Simulation summary

In the lab, unstrained HfS2 (P-3m1) shows a highest zone-centre phonon of 338 cm⁻¹ (Raman at room temperature). When 1T-hafnium disulfide (-0.5% biaxial strain in the (0001) plane) is calculated with PBE+D3(BJ) (remark: without LO-TO splitting), the highest Γ-point phonon frequency is 336 cm⁻¹.
When AgAl₃ (#123) (-3% biaxial strain in the (001) plane) is calculated with EAM (force field) (remark: without LO-TO splitting), the highest Γ-point phonon frequency is 284 cm⁻¹.
When Li₂MnCoP₂ (#115) is calculated with MACE-MPA-0 (machine-learned potential) (remark: without LO-TO splitting), the highest Γ-point phonon frequency is 357 cm⁻¹.
We ran GGA-PBE on B₂CoNi (#123) (remark: without LO-TO splitting) and found that its highest Γ-point phonon frequency is 440 cm⁻¹.
We ran PET-OMAD-S (machine-learned potential) on ordered Ga₀.₅Al₂.₅N₂As (#156) (remark: without LO-TO splitting) and found that its highest Γ-point phonon frequency is 694 cm⁻¹.
When MgGeN2 (P3m1) (-2.25% biaxial strain in the (0001) plane) is calculated with MACE-MPA-0+D3(BJ) (machine-learned potential) (remark: without LO-TO splitting), the highest Γ-point phonon frequency is 825 cm⁻¹.
Experimentally, AgBr (Fm-3m) has a highest zone-centre phonon of 79 cm⁻¹ (290 K, far-infrared reflection). We ran GGA-PBE on bromargyrite (silver bromide) (remark: without LO-TO splitting) and found that its highest Γ-point phonon frequency is 69 cm⁻¹.
When InAlSb2 (R3m) (+1.5% biaxial strain in the (0001) plane, other dimensions held) is calculated with MACE-MPA-0 (machine-learned potential) (remark: without LO-TO splitting), the highest Γ-point phonon frequency is 280 cm⁻¹.